Relaxed structures from a DFT study of Re on B's site in BAs (F-43m)

They can include metastable forms and reference structures, such as a clean host or a free molecule. Learned potentials proposed many of the starting structures, and made any amorphous part.

A periodic cell (As27B26Re, charge +4), relaxed in r2SCAN with forces of up to 0.32 eV/Å left:
54
Lattice="-7.1767 0 7.1767 0 7.1767 7.1767 -7.1767 7.1767 0" pbc="T T T"
B -2.393 2.401 0.035
B -4.777 4.788 0.035
B -2.402 0.036 2.417
B -4.786 2.393 2.41
B -2.432 4.748 2.354
B -7.14 4.781 2.42
As -3.591 3.586 3.589
As -5.969 6.006 3.599
As -8.35 8.383 3.597
B -4.767 0.041 4.8
B -7.132 2.414 4.802
B -2.41 2.378 4.753
B -9.558 4.795 4.804
B -4.798 4.771 4.754
B -7.168 7.186 4.796
B -4.768 9.588 4.831
As -5.96 3.616 5.999
As -8.356 5.997 5.993
As -3.728 5.98 5.996
Re -1.13 6.045 6.014
As -10.738 8.39 5.995
As -5.971 8.381 5.992
As -8.382 10.624 6.003
B -4.756 2.418 7.159
B -7.168 4.797 7.182
B -2.421 4.77 7.169
B -9.557 7.183 7.18
B -4.793 7.216 7.218
B -7.138 9.559 7.219
As -8.347 3.602 8.379
As -10.751 6.005 8.378
As -5.968 5.991 8.377
As -13.111 8.417 8.406
As -8.365 8.381 8.378
As -3.585 8.39 8.395
As -10.766 10.761 8.447
As -5.966 10.772 8.394
As -8.345 13.185 8.518
B -7.139 7.211 9.547
B -7.173 2.414 9.587
B -4.772 4.831 9.588
B -11.936 7.179 9.588
B -9.521 9.583 9.59
As -8.379 5.982 10.582
As -10.764 8.441 10.777
As -5.975 8.379 10.784
As -13.098 10.768 10.781
As -8.359 10.785 10.797
As -10.746 13.167 10.796
B -7.219 4.783 11.892
B -9.561 7.157 11.916
As -8.286 8.501 13.246
As -10.739 10.794 13.182
As -13.03 13.254 13.258

A periodic cell (As27B26Re, charge +2), relaxed in r2SCAN with forces of up to 0.16 eV/Å left:
54
Lattice="-7.1767 0 7.1767 0 7.1767 7.1767 -7.1767 7.1767 0" pbc="T T T"
B -2.42 2.394 0.025
B -4.794 4.766 0.032
B -0.016 2.404 2.408
B -2.407 4.768 2.402
B -4.774 7.159 2.409
As -3.602 3.574 3.583
As -5.997 5.976 3.585
As -8.373 8.355 3.582
B -2.382 2.392 4.748
B -9.583 4.775 4.822
B -4.784 4.788 4.755
B -0.045 4.759 4.8
B -2.428 7.132 4.789
B -7.183 7.168 4.79
B -4.797 9.56 4.803
Re -6.009 1.154 6.016
As -5.928 3.719 6.04
As -8.377 5.976 5.991
As -3.611 5.96 5.989
As -10.629 8.42 6.036
As -5.992 8.361 5.987
As -8.395 10.738 5.988
B -7.208 4.785 7.215
B -2.41 4.763 7.163
B -9.567 7.143 7.216
B -4.802 7.165 7.186
B -11.884 9.639 7.193
B -7.188 9.55 7.186
As -8.389 3.575 8.381
As -10.778 5.965 8.384
As -5.992 5.972 8.382
As -8.385 8.362 8.382
As -3.601 8.359 8.376
As -5.996 10.747 8.382
As -8.372 13.126 8.36
As -13.139 8.387 8.481
As -10.738 10.794 8.47
B -4.818 4.79 9.605
B -7.232 7.123 9.553
B -2.392 7.18 9.556
B -9.565 9.538 9.605
B -4.783 9.569 9.551
B -7.18 11.948 9.57
As -6.018 8.349 10.607
As -8.401 5.955 10.779
As -10.774 8.364 10.793
As -13.168 10.76 10.797
As -8.393 10.784 10.786
As -10.755 13.135 10.785
B -4.852 7.158 11.908
B -7.264 9.479 11.92
As -8.513 8.292 13.231
As -10.787 10.757 13.175
As -13.305 13.032 13.308

A periodic cell (As27B26Re, charge +2, atomic moments summing to 1.8 μB), relaxed in r2SCAN:
54
Lattice="-7.1767 0 7.1767 0 7.1767 7.1767 -7.1767 7.1767 0" pbc="T T T"
B -2.417 2.418 0.011
B -4.759 4.762 0.011
Re -7.176 7.179 0.157
B -2.436 0.037 2.43
B -4.78 2.399 2.39
B -0.027 2.442 2.431
B -7.148 4.737 2.431
B -2.395 4.78 2.391
B -4.739 7.141 2.43
As -3.588 3.589 3.582
As -5.987 5.984 3.596
As -8.366 8.371 3.597
B -4.761 0.038 4.754
B -7.15 2.41 4.757
B -2.389 2.396 4.778
B -9.565 4.788 4.79
B -4.786 4.783 4.778
B -0.025 4.769 4.757
B -2.414 7.142 4.754
B -7.176 7.177 4.789
B -4.788 9.567 4.791
As -5.989 3.606 5.97
As -8.371 5.983 5.976
As -3.608 5.987 5.969
As -10.743 8.369 5.969
As -5.981 8.372 5.976
As -8.363 10.75 5.97
B -4.745 2.432 7.119
B -2.431 4.747 7.12
B -7.177 4.792 7.176
B -9.563 7.176 7.176
B -4.79 7.179 7.176
B -7.175 9.563 7.176
As -8.373 3.602 8.36
As -10.75 5.978 8.361
As -5.984 5.986 8.363
As -8.368 8.37 8.363
As -3.603 8.377 8.361
As -10.765 10.766 8.379
As -5.979 10.753 8.36
As -12.952 8.574 8.547
As -8.575 12.958 8.546
B -4.794 4.797 9.566
B -7.176 7.178 9.562
B -9.558 9.559 9.566
As -8.372 5.98 10.74
As -5.98 8.376 10.74
As -10.752 8.377 10.774
As -13.153 10.781 10.775
As -8.376 10.751 10.774
As -10.776 13.155 10.773
As -8.474 8.463 13.022
As -13.055 13.07 13.022
As -10.765 10.766 13.146

A periodic cell (As27B26Re), relaxed in r2SCAN with forces of up to 0.38 eV/Å left:
54
Lattice="-7.1767 0 7.1767 0 7.1767 7.1767 -7.1767 7.1767 0" pbc="T T T"
B -0.018 2.417 2.417
B -2.398 4.779 2.385
B -4.763 7.157 2.417
As -3.597 3.581 3.576
As -5.992 5.974 3.579
As -8.379 8.365 3.58
B -2.398 2.384 4.781
B -4.796 4.779 4.78
B -0.006 4.751 4.752
B -7.185 7.169 4.778
B -2.426 7.166 4.753
B -4.793 9.562 4.779
As -5.995 3.582 5.967
As -8.381 5.973 5.969
As -3.6 5.978 5.97
As -10.772 8.362 5.968
As -5.989 8.365 5.97
As -8.374 10.756 5.97
B -4.771 2.408 7.155
B -7.186 4.776 7.17
B -2.426 4.751 7.155
B -9.579 7.168 7.17
B -4.793 7.171 7.173
B -7.184 9.561 7.173
Re -7.19 14.339 7.202
As -8.384 3.581 8.356
As -10.774 5.97 8.356
As -5.99 5.973 8.361
As -8.382 8.364 8.361
As -3.596 8.37 8.357
As -10.775 10.756 8.354
As -5.987 10.759 8.356
As -13.044 8.488 8.494
As -8.508 13.025 8.495
B -4.796 4.779 9.562
B -7.184 7.171 9.562
B -2.432 7.182 9.594
B -9.575 9.559 9.562
B -4.797 9.559 9.561
B -7.178 11.921 9.593
As -8.376 5.975 10.754
As -10.769 8.359 10.758
As -5.992 8.365 10.757
As -13.173 10.761 10.756
As -8.376 10.754 10.757
As -10.778 13.157 10.757
B -4.769 7.17 11.931
B -7.19 9.587 11.929
B -9.578 11.953 11.956
As -8.496 8.478 13.037
As -13.055 13.036 13.038
As -10.774 10.758 13.149
B -9.61 9.594 14.333
B -11.938 11.921 14.333

A periodic cell (As27B26Re, charge -2), relaxed in r2SCAN with forces of up to 0.35 eV/Å left:
54
Lattice="-7.1767 0 7.1767 0 7.1767 7.1767 -7.1767 7.1767 0" pbc="T T T"
B -2.397 2.402 0.11
B -4.774 2.374 2.398
B -7.18 4.825 2.369
B -9.559 7.137 2.438
B -4.824 7.18 2.371
B -7.133 9.562 2.44
As -3.578 3.579 3.594
As -5.977 5.976 3.578
As -8.357 8.359 3.6
B -7.068 2.425 4.76
B -9.542 4.759 4.822
B -4.777 4.778 4.806
B -11.92 7.134 4.792
B -2.425 7.07 4.758
B -7.16 7.164 4.805
B -4.755 9.546 4.822
B -9.553 9.554 4.804
B -7.132 11.92 4.791
As -5.938 3.571 5.999
As -3.57 5.94 5.999
As -8.351 5.966 6.002
As -10.755 8.359 5.992
As -5.964 8.355 6.003
As -8.358 10.757 5.991
B -7.154 4.757 7.204
B -9.558 7.164 7.197
B -4.755 7.157 7.204
B -11.928 9.563 7.218
B -7.163 9.56 7.197
B -9.563 11.928 7.217
As -8.347 3.563 8.414
As -10.779 5.975 8.374
As -5.953 5.956 8.396
As -13.178 8.386 8.362
As -8.355 8.357 8.391
As -3.561 8.351 8.412
As -10.738 10.739 8.39
As -5.973 10.781 8.375
As -8.386 13.174 8.361
B -9.551 4.776 9.574
B -7.155 7.157 9.597
B -9.543 9.548 9.606
B -11.931 11.934 9.603
As -10.793 8.315 10.741
As -8.31 10.796 10.744
As -8.348 5.941 10.78
As -5.939 8.351 10.78
As -13.129 10.738 10.791
As -10.736 13.133 10.792
As -8.834 8.842 12.691
As -13.163 13.161 13.136
As -10.782 10.787 13.221
Re -7.511 7.501 14.01
B -11.988 11.989 14.336

A periodic cell (As27B26Re, charge -1, atomic moments summing to 0.6 μB), relaxed in r2SCAN:
54
Lattice="-7.1767 0 7.1767 0 7.1767 7.1767 -7.1767 7.1767 0" pbc="T T T"
B -2.396 4.783 2.393
B -4.782 7.173 2.406
B -7.18 9.576 2.407
As -3.596 3.582 3.586
As -5.993 5.976 3.576
As -8.378 8.362 3.576
B -4.799 4.783 4.788
B -7.184 7.17 4.783
B -2.44 7.181 4.755
B -9.573 9.555 4.788
B -4.79 9.564 4.784
B -7.172 11.909 4.754
As -5.994 3.581 5.974
As -8.38 5.975 5.976
As -3.596 5.978 5.975
As -10.775 8.36 5.974
As -5.988 8.366 5.975
As -8.376 10.758 5.974
B -4.78 2.4 7.174
B -7.186 4.777 7.178
B -2.417 4.759 7.174
B -9.579 7.168 7.179
B -4.791 7.172 7.179
B -7.184 9.562 7.179
B -2.445 9.608 7.174
B -4.75 11.906 7.174
As -8.38 3.577 8.365
As -10.779 5.973 8.364
As -5.988 5.975 8.37
As -13.098 8.437 8.448
As -8.381 8.366 8.37
As -3.591 8.367 8.367
As -10.775 10.757 8.352
As -5.989 10.762 8.367
As -8.454 13.074 8.451
B -4.792 4.775 9.568
B -7.185 7.17 9.576
B -9.58 9.563 9.568
B -4.799 9.555 9.572
B -7.193 11.937 9.586
B -9.592 14.341 9.586
As -10.782 8.358 10.749
As -13.172 10.748 10.748
As -8.376 5.977 10.773
As -5.995 8.362 10.775
As -8.376 10.766 10.75
As -10.767 13.156 10.752
B -7.201 9.604 11.933
B -11.934 14.332 11.935
B -9.579 11.952 11.962
As -8.562 8.551 13.031
As -12.99 12.961 13.032
As -10.773 10.758 13.16
Re -7.188 7.166 14.215

A periodic cell (As27B26Re, charge +1, atomic moments summing to 0.9 μB), relaxed in r2SCAN with forces of up to 0.12 eV/Å left:
54
Lattice="-7.1767 0 7.1767 0 7.1767 7.1767 -7.1767 7.1767 0" pbc="T T T"
Re -7.185 7.171 0.108
B -0.027 2.418 2.423
B -2.402 4.773 2.381
B -4.747 7.15 2.429
As -3.597 3.581 3.575
As -5.993 5.98 3.585
As -8.378 8.358 3.585
B -0.024 4.753 4.744
B -2.416 7.15 4.749
B -2.399 2.382 4.774
B -4.796 4.778 4.775
B -7.186 7.169 4.782
B -4.795 9.558 4.781
As -5.999 3.59 5.961
As -8.382 5.974 5.97
As -3.607 5.981 5.96
As -10.764 8.356 5.961
As -5.99 8.364 5.97
As -8.373 10.748 5.961
B -4.761 2.417 7.124
B -2.434 4.744 7.124
B -7.187 4.778 7.169
B -9.577 7.168 7.168
B -4.795 7.17 7.168
B -7.185 9.56 7.168
B -2.427 9.585 7.177
B -4.768 11.929 7.177
As -8.378 3.584 8.357
As -10.767 5.973 8.357
As -5.992 5.976 8.354
As -8.379 8.362 8.354
As -3.605 8.365 8.357
As -10.774 10.757 8.361
As -5.994 10.754 8.356
As -12.984 8.536 8.522
As -8.564 12.979 8.522
B -4.802 4.782 9.557
B -7.186 7.169 9.554
B -2.447 7.189 9.605
B -9.57 9.556 9.557
B -4.793 9.565 9.558
B -7.168 11.92 9.6
As -8.381 5.97 10.738
As -5.991 8.367 10.737
As -10.756 8.367 10.766
As -8.383 10.75 10.761
As -13.164 10.765 10.761
As -10.792 13.148 10.766
B -4.778 7.188 11.926
B -7.171 9.585 11.92
B -9.577 11.957 11.957
As -8.473 8.462 13.019
As -13.075 13.052 13.018
As -10.774 10.757 13.137

A periodic cell (As27B26Re, charge +3, atomic moments summing to 0.7 μB), relaxed in r2SCAN with forces of up to 0.42 eV/Å left:
54
Lattice="-7.1767 0 7.1767 0 7.1767 7.1767 -7.1767 7.1767 0" pbc="T T T"
B -2.414 2.401 0.031
B -4.794 4.769 0.041
B -4.757 2.41 2.364
B -0.025 2.404 2.411
B -2.398 4.78 2.405
B -4.777 7.149 2.413
As -3.59 3.585 3.585
As -6 5.972 3.592
As -8.375 8.351 3.587
B -2.379 2.397 4.745
B -9.59 4.774 4.827
B -4.77 4.796 4.752
B -0.052 4.759 4.804
B -2.419 7.138 4.792
B -7.184 7.167 4.791
B -4.8 9.559 4.803
Re -6.035 1.13 6.019
As -5.954 3.727 6.011
As -8.379 5.975 5.991
As -3.609 5.964 5.993
As -10.623 8.398 6.013
As -5.994 8.358 5.989
As -8.397 10.731 5.992
B -7.213 4.791 7.216
B -2.419 4.753 7.159
B -9.563 7.138 7.217
B -4.8 7.167 7.182
B -7.187 9.549 7.184
B -11.913 9.607 7.174
As -8.387 3.582 8.387
As -10.775 5.966 8.388
As -5.989 5.973 8.379
As -8.385 8.361 8.38
As -3.598 8.354 8.373
As -6 10.743 8.384
As -8.389 13.101 8.383
As -13.158 8.372 8.5
As -10.755 10.779 8.46
B -4.829 4.781 9.598
B -7.219 7.136 9.553
B -2.399 7.177 9.563
B -9.576 9.527 9.595
B -7.178 11.935 9.583
As -5.997 8.373 10.595
As -8.389 5.968 10.782
As -10.781 8.364 10.794
As -13.172 10.756 10.801
As -8.42 10.773 10.785
As -10.763 13.118 10.779
B -4.806 7.198 11.91
B -7.184 9.544 11.91
As -8.51 8.304 13.235
As -10.797 10.753 13.178
As -13.305 13.025 13.31

A periodic cell (As27B26Re, charge +1, atomic moments summing to 0.7 μB), relaxed in r2SCAN with forces of up to 0.19 eV/Å left:
54
Lattice="-7.1767 0 7.1767 0 7.1767 7.1767 -7.1767 7.1767 0" pbc="T T T"
B -2.406 4.761 2.401
B -4.775 7.161 2.408
B -7.186 9.57 2.409
As -3.603 3.567 3.584
As -5.993 5.972 3.585
As -8.377 8.354 3.585
B -2.381 2.392 4.76
B -9.576 4.772 4.815
B -4.779 4.787 4.761
B -2.419 7.135 4.794
B -7.182 7.165 4.792
B -4.79 9.555 4.8
B -7.208 11.933 4.796
Re -6.017 1.156 6.026
As -5.946 3.707 6.023
As -8.377 5.972 5.992
As -3.605 5.956 5.988
As -10.643 8.396 6.019
As -5.989 8.359 5.986
As -8.391 10.743 5.989
B -7.206 4.784 7.214
B -2.393 4.778 7.17
B -9.564 7.142 7.215
B -4.799 7.161 7.185
B -7.187 9.548 7.185
B -11.887 9.638 7.193
B -2.413 9.56 7.193
B -4.785 11.935 7.195
As -8.386 3.565 8.378
As -10.779 5.96 8.381
As -5.991 5.966 8.382
As -8.385 8.358 8.384
As -3.597 8.354 8.377
As -5.996 10.75 8.377
As -8.364 13.156 8.364
As -13.178 8.345 8.467
As -10.74 10.784 8.457
B -7.228 7.121 9.557
B -9.56 9.543 9.605
B -4.784 9.565 9.553
B -11.984 11.963 9.603
B -7.181 11.958 9.565
B -9.566 14.347 9.563
As -6.013 8.341 10.62
As -8.398 5.95 10.779
As -10.768 8.356 10.788
As -13.168 10.753 10.791
As -8.377 10.779 10.778
As -10.754 13.142 10.78
B -4.836 7.122 11.917
B -7.257 9.5 11.916
As -8.489 8.303 13.21
As -10.776 10.748 13.175
As -13.232 13.04 13.229

A periodic cell (As27B26Re), relaxed in r2SCAN with forces of up to 0.23 eV/Å left:
54
Lattice="-7.1767 0 7.1767 0 7.1767 7.1767 -7.1767 7.1767 0" pbc="T T T"
B -2.409 4.766 2.411
B -4.782 7.161 2.416
B -7.193 9.568 2.414
As -3.605 3.572 3.597
As -5.992 5.967 3.597
As -8.387 8.362 3.598
B -2.386 2.395 4.782
B -4.78 4.792 4.781
B -7.186 7.168 4.8
B -2.42 7.151 4.796
B -4.794 9.56 4.8
B -7.202 11.936 4.798
As -5.988 3.702 6.002
As -8.385 5.971 5.994
As -3.598 5.966 5.991
As -10.654 8.365 6.005
As -5.99 8.364 5.991
As -8.39 10.754 5.992
Re -6.035 1.138 6.065
B -4.739 2.459 7.182
B -7.213 4.793 7.214
B -9.562 7.144 7.216
B -4.798 7.168 7.191
B -7.186 9.555 7.191
B -2.418 9.567 7.19
B -4.781 11.932 7.192
B -9.567 11.963 7.181
As -8.389 3.572 8.381
As -10.779 5.964 8.382
As -5.997 5.97 8.383
As -8.386 8.359 8.384
As -3.596 8.363 8.383
As -10.767 10.767 8.432
As -5.991 10.756 8.385
As -8.369 13.155 8.39
As -13.214 8.313 8.481
B -7.221 7.135 9.567
B -9.574 9.548 9.594
B -4.787 9.566 9.569
B -11.986 11.96 9.595
B -7.188 11.956 9.576
B -9.571 14.347 9.574
As -6.014 8.348 10.651
As -8.394 5.961 10.783
As -10.775 8.357 10.784
As -13.174 10.754 10.785
As -8.381 10.769 10.767
As -10.772 13.151 10.772
B -4.809 7.125 11.932
B -7.26 9.545 11.93
B -9.581 11.953 11.979
As -8.489 8.354 13.171
As -10.774 10.754 13.172
As -13.2 13.035 13.203

A periodic cell (As27B26Re, charge +2, atomic moments summing to 1.4 μB), relaxed in r2SCAN with forces of up to 0.16 eV/Å left:
54
Lattice="-7.1767 0 7.1767 0 7.1767 7.1767 -7.1767 7.1767 0" pbc="T T T"
B -2.417 2.398 0.027
B -4.784 4.761 0.032
B -4.767 2.406 2.374
B -0.028 2.399 2.421
B -2.403 4.775 2.41
B -4.78 7.147 2.421
As -3.597 3.581 3.592
As -5.999 5.966 3.599
As -8.385 8.355 3.597
B -2.382 2.401 4.766
B -9.586 4.773 4.816
B -4.773 4.795 4.77
B -0.035 4.76 4.796
B -2.419 7.146 4.79
B -7.187 7.166 4.798
B -4.798 9.559 4.801
As -5.99 3.712 5.996
As -8.384 5.972 5.992
As -3.603 5.968 5.992
As -10.64 8.368 6
As -5.992 8.361 5.99
As -8.39 10.745 5.991
Re -6.048 1.121 6.051
B -7.217 4.793 7.22
B -2.401 4.774 7.165
B -9.562 7.137 7.221
B -4.799 7.168 7.186
B -11.925 9.603 7.191
B -7.187 9.553 7.187
As -8.39 3.578 8.389
As -10.778 5.964 8.389
As -5.993 5.972 8.38
As -8.384 8.361 8.38
As -3.599 8.357 8.377
As -5.997 10.749 8.384
As -10.763 10.772 8.432
As -8.391 13.121 8.396
As -13.182 8.349 8.507
B -4.82 4.778 9.589
B -7.215 7.14 9.56
B -2.4 7.176 9.572
B -9.58 9.535 9.587
B -7.182 11.944 9.581
As -5.997 8.367 10.624
As -8.388 5.968 10.781
As -10.781 8.362 10.786
As -13.171 10.753 10.79
As -8.41 10.767 10.769
As -10.77 13.124 10.771
B -4.779 7.184 11.913
B -7.193 9.575 11.911
As -8.5 8.332 13.203
As -10.786 10.752 13.172
As -13.243 13.028 13.249

A periodic cell (As27B26Re, charge +1, atomic moments summing to 0.7 μB), relaxed in r2SCAN with forces of up to 0.15 eV/Å left:
54
Lattice="-7.1767 0 7.1767 0 7.1767 7.1767 -7.1767 7.1767 0" pbc="T T T"
B -0.015 2.399 2.412
B -2.408 4.768 2.406
B -4.779 7.161 2.412
As -3.603 3.572 3.588
As -5.995 5.971 3.588
As -8.379 8.358 3.587
B -2.383 2.393 4.763
B -9.582 4.775 4.814
B -4.783 4.788 4.766
B -2.424 7.143 4.791
B -7.185 7.167 4.794
B -4.795 9.56 4.801
B -7.209 11.939 4.8
Re -6.023 1.134 6.039
As -5.961 3.706 6.02
As -8.381 5.974 5.992
As -3.607 5.961 5.987
As -10.643 8.394 6.021
As -5.991 8.362 5.988
As -8.393 10.743 5.987
B -7.211 4.789 7.215
B -2.402 4.772 7.169
B -9.565 7.144 7.217
B -4.8 7.165 7.187
B -11.899 9.637 7.199
B -7.187 9.552 7.187
B -2.418 9.568 7.197
B -4.79 11.939 7.201
As -8.389 3.574 8.381
As -10.78 5.965 8.383
As -5.994 5.97 8.381
As -8.386 8.361 8.382
As -3.599 8.36 8.379
As -5.993 10.748 8.384
As -10.749 10.783 8.448
As -8.373 13.128 8.365
As -13.162 8.367 8.476
B -4.814 4.786 9.601
B -7.226 7.129 9.556
B -2.391 7.175 9.562
B -9.569 9.543 9.601
B -4.783 9.567 9.558
B -7.183 11.949 9.573
As -6.017 8.349 10.623
As -8.396 5.96 10.78
As -10.775 8.359 10.788
As -13.172 10.758 10.792
As -8.388 10.775 10.778
As -10.765 13.14 10.781
B -4.817 7.166 11.915
B -7.248 9.52 11.927
As -8.501 8.315 13.208
As -10.783 10.755 13.174
As -13.285 13.035 13.289

A periodic cell (As64B63Re, charge +1, atomic moments summing to 0.9 μB), relaxed in r2SCAN with forces of up to 0.15 eV/Å left:
128
Lattice="-9.5689 0 9.5689 0 9.5689 9.5689 -9.5689 9.5689 0" pbc="T T T"
B -2.433 2.436 0.018
B -4.785 4.783 0.012
B -7.14 7.133 0.022
B -2.434 0.021 2.444
B -4.787 2.393 2.395
B -0.008 2.438 2.438
B -7.175 4.781 2.397
B -2.396 4.788 2.396
B -4.785 7.175 2.395
B -7.138 9.562 2.442
B -9.563 7.122 2.455
As -3.589 3.59 3.59
As -5.981 5.981 3.591
As -8.375 8.373 3.606
As -10.761 10.771 3.605
B -4.785 0.013 4.787
B -7.175 2.394 4.782
B -9.56 4.777 4.793
B -4.784 4.783 4.787
B -0.01 4.781 4.782
B -11.96 7.174 4.797
B -7.174 7.174 4.791
B -2.395 7.175 4.782
B -9.569 9.568 4.795
B -4.782 9.562 4.788
B -11.963 11.963 4.79
B -7.178 11.959 4.792
As -5.981 3.589 5.982
As -8.372 5.983 5.985
As -3.588 5.982 5.982
As -10.765 8.375 5.989
As -5.981 8.373 5.984
As -13.155 10.769 5.985
As -8.373 10.766 5.987
As -10.766 13.156 5.984
B -7.134 0.021 7.128
B -9.565 2.436 7.136
B -0.007 7.125 7.12
B -2.429 9.563 7.133
B -11.961 4.79 7.179
B -7.174 4.788 7.177
B -14.351 7.176 7.181
B -9.567 7.177 7.181
B -4.784 7.176 7.177
B -11.962 9.569 7.181
B -7.176 9.567 7.18
B -14.351 11.961 7.178
B -9.57 11.96 7.18
B -4.787 11.959 7.178
B -7.178 14.345 7.177
B -11.961 14.351 7.177
As -8.376 3.603 8.37
As -10.766 5.986 8.375
As -5.981 5.986 8.372
As -13.156 8.375 8.375
As -8.372 8.374 8.374
As -3.594 8.378 8.372
As -15.54 10.766 8.375
As -10.765 10.766 8.375
As -5.982 10.766 8.374
As -13.154 13.156 8.371
As -8.373 13.155 8.374
As -10.759 15.539 8.37
B -7.135 2.439 9.551
B -9.569 4.791 9.571
B -4.783 4.783 9.558
B -2.43 7.133 9.551
B -11.962 7.177 9.572
B -7.176 7.177 9.569
B -14.351 9.568 9.571
B -9.569 9.568 9.57
B -4.787 9.568 9.57
B -11.961 11.959 9.57
B -7.177 11.96 9.57
B -9.569 14.346 9.571
Re -9.567 19.091 9.579
As -10.765 3.604 10.769
As -13.157 5.985 10.767
As -8.373 5.986 10.766
As -15.543 8.378 10.769
As -10.765 8.375 10.765
As -5.982 8.375 10.765
As -13.156 10.766 10.766
As -8.373 10.766 10.764
As -3.598 10.767 10.766
As -15.528 13.182 10.771
As -10.765 13.155 10.766
As -5.984 13.156 10.768
As -13.178 15.526 10.77
As -8.38 15.537 10.772
As -17.807 10.91 10.897
As -10.918 17.787 10.934
B -7.177 4.79 11.963
B -9.571 7.177 11.961
B -4.787 7.177 11.961
B -11.961 9.568 11.961
B -7.177 9.57 11.96
B -14.352 11.958 11.964
B -9.567 11.959 11.961
B -11.959 14.346 11.965
As -10.767 5.984 13.155
As -13.157 8.374 13.155
As -8.373 8.375 13.152
As -15.529 10.768 13.183
As -10.765 10.767 13.153
As -5.983 10.769 13.154
As -17.937 13.182 13.182
As -13.159 13.157 13.158
As -8.372 13.156 13.156
As -15.547 15.55 13.155
As -10.768 15.517 13.196
As -13.181 17.937 13.187
B -7.177 7.174 14.342
B -9.569 9.569 14.346
B -11.961 11.96 14.348
B -14.353 14.353 14.355
As -10.765 8.374 15.535
As -13.175 10.77 15.53
As -8.378 10.772 15.536
As -15.548 13.157 15.549
As -10.772 13.179 15.53
As -17.937 15.52 15.516
As -15.527 17.936 15.523
As -13.16 15.55 15.553
As -10.89 10.9 17.82
As -17.789 17.79 17.775
As -13.177 13.18 17.938
As -15.53 15.526 17.94

A periodic cell (As64B63Re), relaxed in r2SCAN with forces of up to 0.32 eV/Å left:
128
Lattice="-9.5689 0 9.5689 0 9.5689 9.5689 -9.5689 9.5689 0" pbc="T T T"
B -2.436 2.436 0
B -4.785 4.784 0.001
B -7.133 7.133 0
B -2.435 0.003 2.434
B -0.003 2.436 2.434
B -9.568 7.134 2.434
B -7.134 9.569 2.434
As -3.588 3.588 3.586
As -5.982 5.982 3.586
As -8.375 8.375 3.592
As -10.764 10.764 3.592
B -4.784 0.001 4.783
B -2.392 2.392 4.785
B -9.567 4.785 4.783
B -4.785 4.786 4.783
B -0.002 4.784 4.783
B -11.962 7.176 4.788
B -7.179 7.178 4.784
B -9.57 9.569 4.785
B -4.785 9.566 4.783
B -7.177 11.961 4.788
As -5.981 3.588 5.98
As -8.372 5.981 5.979
As -3.588 5.982 5.98
As -10.765 8.373 5.981
As -5.982 8.371 5.98
As -13.158 10.764 5.979
As -8.374 10.764 5.982
As -10.766 13.157 5.979
B -7.132 0.004 7.131
B -9.567 2.437 7.132
B -0.002 7.133 7.132
B -2.435 9.568 7.133
B -4.783 2.392 7.176
B -11.961 4.788 7.175
B -7.178 4.786 7.177
B -2.392 4.784 7.177
B -14.348 7.176 7.175
B -9.568 7.177 7.175
B -4.785 7.178 7.177
B -11.961 9.57 7.175
B -7.178 9.568 7.176
B -9.571 11.962 7.175
B -4.789 11.96 7.176
B -7.177 14.348 7.176
As -8.374 3.594 8.373
As -10.764 5.983 8.372
As -5.98 5.98 8.372
As -13.155 8.373 8.372
As -8.373 8.372 8.373
As -3.594 8.375 8.374
As -15.545 10.765 8.372
As -10.765 10.765 8.372
As -5.983 10.763 8.373
As -13.158 13.158 8.371
As -8.374 13.155 8.373
As -10.764 15.546 8.373
Re -9.571 0.008 9.569
B -7.133 2.436 9.565
B -9.569 4.787 9.568
B -4.784 4.785 9.567
B -2.434 7.135 9.566
B -11.961 7.177 9.568
B -7.176 7.177 9.568
B -14.352 9.569 9.567
B -9.569 9.569 9.568
B -4.787 9.569 9.569
B -11.961 11.962 9.567
B -7.177 11.962 9.569
B -9.569 14.353 9.568
As -10.764 3.593 10.762
As -13.157 5.981 10.764
As -8.373 5.981 10.763
As -15.545 8.374 10.761
As -10.765 8.373 10.764
As -5.982 8.373 10.764
As -13.156 10.764 10.762
As -8.372 10.765 10.765
As -3.592 10.764 10.763
As -15.528 13.179 10.764
As -10.764 13.156 10.763
As -5.981 13.157 10.765
As -13.179 15.528 10.763
As -8.374 15.546 10.762
As -17.811 10.897 10.894
As -10.895 17.813 10.894
B -11.96 4.786 11.959
B -7.176 4.788 11.96
B -14.353 7.178 11.958
B -9.569 7.177 11.96
B -4.789 7.175 11.961
B -11.961 9.569 11.96
B -7.176 9.569 11.961
B -14.349 11.961 11.96
B -9.568 11.962 11.96
B -4.786 11.96 11.959
B -11.962 14.349 11.96
B -7.178 14.353 11.958
As -10.765 5.981 13.156
As -13.156 8.371 13.155
As -8.373 8.373 13.155
As -15.527 10.766 13.178
As -10.763 10.763 13.154
As -5.979 10.764 13.157
As -17.941 13.179 13.178
As -13.156 13.155 13.156
As -8.372 13.158 13.156
As -15.55 15.548 13.156
As -10.766 15.528 13.178
As -13.179 17.941 13.178
B -7.176 7.176 14.348
B -11.961 11.961 14.348
B -11.959 7.179 14.352
B -9.567 9.569 14.35
B -7.177 11.96 14.35
B -14.353 14.352 14.352
As -10.762 8.375 15.543
As -13.179 10.765 15.526
As -8.373 10.764 15.544
As -15.549 13.156 15.549
As -10.765 13.179 15.526
As -17.941 15.526 15.525
As -13.157 15.547 15.549
As -15.526 17.94 15.525
As -10.895 10.896 17.81
As -17.807 17.81 17.806
As -13.18 13.179 17.939
As -15.526 15.526 17.939
